{"formula": "tetragonal LaY3Fe4C4", "sg": "I4mm", "xc": "PBEsol", "V/N [A^3/atom]": 15}
{"formula": "Rb2LiTcO4", "sg": "I-4", "xc": "HSE06", "average electron effective mass [m_0]": 2.15}
{"formula": "3R-MoSe2", "sg": "R3m", "case": "-1% uniaxial strain along [11-20]", "xc": "HSE06+D3", "V/N [A^3/atom]": 20}
{"formula": "cubic NiGe", "sg": "P2_13", "xc": "r2SCAN", "DOS near EF (about ±0.2 eV) [states/eV per atom]": 0.393}
{"formula": "monoclinic Sn4CO", "sg": "P2/m", "xc": "HSEsol", "remark": "without LO-TO splitting", "highest phonon wavenumber at q = 0 (without LO–TO splitting) [cm-1]": 458}
{"formula": "rhombohedral ordered AlP0.5Sb0.5", "sg": "R3m", "case": "at 4 GPa", "xc": "PET-MAD-S 1.6+D3(BJ) (machine-learned potential)", "V/N [A^3/atom]": 23}
{"formula": "rhombohedral ordered In0.5Ga0.5P0.75As0.25", "sg": "R3m", "xc": "HSE06", "computed smallest valence-to-conduction band gap at the same k-point [eV]": 1.319}
{"formula": "Sn4TiS4Se6", "sg": "P3m1", "xc": "HSE06+D3(BJ)", "computed band gap [eV]": 0.9}
{"formula": "cubic MgHfIrAl", "sg": "F-43m", "xc": "DSH", "computed band gap [eV]": 1.3}
{"formula": "cubic MgCuSn", "sg": "F-43m", "expt.": "volume = 20.09 Å³/atom (diffraction)", "xc": "PET-OMat-S (machine-learned potential)", "V/N [A^3/atom]": 20}
{"formula": "tetragonal Sr2CaAu", "sg": "P4mm", "xc": "r2SCAN", "DOS near EF (about ±0.2 eV) [states/eV per atom]": 0.823, "polarization-averaged intraband plasma energy [eV]": 3.572, "ab-plane unscreened plasma frequency [eV]": 3.403, "Drude ħω_p (c-axis component) [eV]": 3.889, "direction-averaged ρλ [10⁻¹⁶ Ω m²]": 22.32, "basal-plane ρλ [10⁻¹⁶ Ω m²]": 22.68}
{"formula": "monoclinic ordered Mg0.5CdZn0.5SO", "sg": "Pm", "xc": "LDA", "V/N [A^3/atom]": 17}
{"formula": "triclinic Co4SbAs3S4", "sg": "P1", "xc": "PBEsol", "V/N [A^3/atom]": 14}
{"formula": "monoclinic ordered AlSb0.6As0.4", "sg": "Cm", "xc": "DD-RSH-CAM", "computed band gap [eV]": 1.8}
{"formula": "Rb2AgIrCl6", "sg": "P-3m1", "xc": "PBEsol", "E_form [eV atom⁻¹]": -1.2}
{"formula": "ferroelectric LiNbO3", "sg": "R3c", "case": "+2% biaxial strain in the (0001) plane", "expt.": "unstrained LiNbO3 (R3c): optical gap = 3.8 eV (optical absorption)", "xc": "PBEsol+DMFT", "computed band gap [eV]": 4.8}